Simulation summary

According to PET-OMAD-S (machine-learned potential), AuGa2 (space group Fm-3m, no. 225) has an atomic volume of 19 Å^3/atom. Measurements on AuGa2 (Fm-3m) find a volume of 18.57 Å³/atom (diffraction).
According to DFT (PBEsol), Ta2Nb3Hg (space group Cmmm, no. 65) has a B_0 of 186 GPa.
According to r2SCAN+rVV10, X2-Sc2SiO5 (space group C2/c, no. 15) (+1.5% (001) biaxial strain) has a calculated E_g (direct) of 4.907 eV.
According to hybrid DFT (HSE06), BeGa2SiN4 (space group I-42m, no. 121) has a calculated energy band gap of 4.7 eV.
According to DFT (r2SCAN), Sc2InTe (space group R-3m, no. 166) has a Debye temperature from elastic wave velocities of 263.3 K.
At the HISS level, TaRuFeIn (space group F-43m, no. 216) shows a calculated energy band gap of 1.5 eV.
At the DFT (r2SCAN) level, L12 TiAl3 (space group Pm-3m) (-1% uniaxial strain along [110]) shows an atomic volume of 15 Å^3/atom.
According to MACE-MPA-0 (machine-learned potential), Ba2MnMoO6 (space group Fm-3m) has a B_0 of 115 GPa.
According to DFT (r2SCAN), IrAl8 (space group I4/mmm) (at 5 GPa) has a N(E) within ~0.2 eV of E_F of 0.403 states/eV per atom.
According to hybrid DFT (HSE06), MoSi2 (space group P4/mmm, no. 123) (lattice parameters set to FeSi2 values) has a calculated energy band gap of 0.0 eV.
According to DFT (PBEsol), Pd6Au5Ag (space group P2/m, no. 10) has an atomic volume of 16 Å^3/atom.
At the PET-OMAD-S (machine-learned potential) level, MoTiSnS6 (space group P3m1, no. 156) (remark: doubtful: it includes the strain energy of another functional's geometry) shows a ΔE_f of -0.8 eV atom⁻¹.
According to MACE-MPA-0+D3(BJ) (machine-learned potential), half-Heusler TiPtGe (strained +3.6% in shear between [001] and [110]) has a strain energy E_s of 4.697 meV atom⁻¹ and a shear stress component of 2.406 GPa.
According to MACE-MPA-0 (machine-learned potential), Al4SbAs3 (space group Amm2, no. 38) has an atomic volume of 25 Å^3/atom.
According to PET-OMAD-S (machine-learned potential), Y7In2Se3 (space group C2/m) has an atomic volume of 26 Å^3/atom.
According to DFT (r2SCAN), Ti3Cu4 (space group I4/mmm, no. 139) ((001)-plane biaxial strain: +2.4%, cell clamped out of plane) has a magnetic moment per atom of 0.1 μ_B/atom.
According to hybrid DFT (HSE06), PdPtLiZn (space group I4/mmm, no. 139) (lattice parameters set to PdPtAuZn values) has a calculated energy band gap of 0.0 eV.
According to DFT (PBEsol), Ti2InSi (space group P4/mmm, no. 123) has an atomic volume of 16 Å^3/atom.
At the DFT (r2SCAN) level, MgV2ZrO6 (space group R3, no. 146) (ferromagnetic (10-10) sheets with alternating magnetization) shows a ρ_calc of 4.840 g/cc and an average nearest-neighbor distance of 1.986 Å.
According to DFT (PBEsol), PtIrGeSi (space group Pm, no. 6) has a N(E) within ~0.2 eV of E_F of 0.153 states/eV per atom.
According to DFT (PBEsol), Bi2LaGaO6 (space group R3, no. 146) (lattice parameters set to Bi2LaAlO6 values) has an onset of the high-absorption region (α ≥ 10/μm) of 3.045 eV, a reflectivity at 589 nm of 22.10 %, a real part of the complex refractive index at 589 nm of 2.775, a 589 nm extinction coefficient of 0.000, a real part of the complex refractive index at 193 nm of 1.899 and a 193 nm extinction coefficient of 1.691.
At the PET-OMat-S (machine-learned potential) level, MnFeCo3Ni2Pd (space group C2/m) shows a Voigt–Reuss–Hill shear modulus of 77.97 GPa, an E_VRH of 202.5 GPa, a maximum phonon frequency at Γ (simulation cell) of 300.0 cm-1, a configurational energy (P-1 ordering taken as zero) of -2.984 meV atom⁻¹, an isotropic Poisson ratio (VRH) of 0.299 and a polycrystalline P-wave velocity of 5.494 km s⁻¹.
According to DFT (r2SCAN), TiIrSi (space group Pnma, no. 62) has a ΔE_f of -1.1 eV atom⁻¹.
At the DFT (LDA) level, Bi2Sb2STe5 (space group R3m, no. 160) (ε_[11-20] = +2%, uniaxial) shows a calculated E_g (direct) of 0.414 eV.
According to SevenNet-l3i5+D3(BJ) (machine-learned potential), SO2Cl2 (space group Fdd2, no. 43) has a ΔE_f of -0.9 eV atom⁻¹.
According to hybrid DFT (HSE06), Au7Ni (space group I4/mmm, no. 139) has a B_0 of 150 GPa.
According to mBEEF, Zn4Pb3SiAs8 (space group C2, no. 5) (remark: doubtful: it includes the strain energy of another functional's geometry) has a ΔE_f of -0.1 eV atom⁻¹.
According to PET-OMat-S (machine-learned potential), Ta2WN3 (space group P-6) has a B_0 of 322 GPa.
According to rMS-RPBEl, La3GeN (space group Pm-3m, no. 221) has a ΔE_f of -0.9 eV atom⁻¹.
According to DD-r2SCANH+SOC, C6H6Se4 (space group P21) (at 1 GPa) has a calculated E_g (direct) of 2.114 eV.
At the DFT (PBEsol) level, Pb2SnTiO6 (space group P4/mmm, no. 123) (remark: doubtful) shows an effective mass of electrons of 0.71 m_e.
According to DFT (r2SCAN), Pb4CdS2Se3 (space group R3m, no. 160) has an atomic volume of 27 Å^3/atom.